| formula | space group | theory | remark | formation energy per atom [eV/atom] | measured |
|---|---|---|---|---|---|
| AgGaSeTe | P-6m2 | PBE+D3(BJ) | - | -0.04 | - |
| AlB2As3 | P3m1, trigonal | rVV10 | - | 0.29 | - |
| Mg2CoVO6 | P2_1/m, monoclinic | PBE+U | - | -2.31 | - |
| W2TiGeSi5 | I4mm, tetragonal | GGA-PBEsol | - | -0.44 | - |
| SnWSe5 | I4mm, tetragonal | GGA-PBEsol | - | 0.16 | - |
| cubic perovskite BaMoO3 | Pm-3m, cubic | r2SCAN meta-GGA | doubtful: it includes the strain energy of another functional's geometry | -2.66 | formation enthalpy -1228 kJ/mol (cubic perovskite, powder, 298.15 K, oxygen bomb calorimetry) |
| Ca6As3Br2Cl | P31m | PET-OMAD-S (machine-learned potential) | - | -1.61 | - |
| ordered LiTa0.5Nb0.5O3 | C2, monoclinic | r2SCAN meta-GGA | - | -2.81 | - |
| V4Co2B | Fd-3m | GGA-PBE | - | -0.18 | - |
| TiPtS2Se2 | P3m1, trigonal | optB88-vdW | doubtful: it includes the strain energy of another functional's geometry | -0.87 | - |
| BaMn6CoO12 | R-3, rhombohedral | PBE+U | - | -2.01 | - |
| ordered Hg0.5Zn0.5Se | P-3m1, trigonal | r2SCAN+D3(BJ) | - | -0.37 | - |